{"compound": "orthorhombic ZnSiN2", "space_group": "Pna21", "system": "+1.5% uniaxial strain along [100], other dimensions held", "method": "DFT (PBEsol)", "calculated smallest direct gap [eV]": 3.564}
{"compound": "4H-SiC", "space_group": "#186", "system": "(0001) biaxial strain, ε = -1%", "method": "GFN1-xTB (tight binding)", "calculated smallest direct gap [eV]": 3.094, "lab value": "unstrained SiC (cubic, F-43m): smallest direct gap = 6.0 eV (300 K)"}
{"compound": "GaInO₃", "space_group": "#12", "system": "P = 8 GPa", "method": "HSE06@PBE", "calculated smallest direct gap [eV]": 3.295, "lab value": "GaInO3 (β-Ga2O3 type, C2/m) at ambient pressure: band gap = 3.3 eV (approximate)"}
{"compound": "cubic Rb₂KInF₆", "method": "DFT (PBE)", "calculated smallest direct gap [eV]": 5.584}
{"compound": "InGa₂AlAs₄", "space_group": "#8", "system": "same cell size and shape as InGa₂AlP₄", "method": "HSE03", "calculated smallest direct gap [eV]": 1.389}
{"compound": "InAl2N3", "space_group": "P3m1", "system": "-4.5% biaxial strain in the (0001) plane", "method": "DFT-LDA", "calculated smallest direct gap [eV]": 0.946}
{"compound": "hexagonal GaN", "system": "(0001) biaxial strain, ε = +0.5%", "method": "DFT (PBE)", "calculated smallest direct gap [eV]": 1.937, "lab value": "unstrained GaN (2H, P63mc): band gap = 3.4 eV"}
{"compound": "HInO₂", "space_group": "#31", "method": "HSE06@PBE", "calculated smallest direct gap [eV]": 3.479, "lab value": "optical gap = 3.7 eV (at an unstated temperature, by diffuse reflectance, on a powder)"}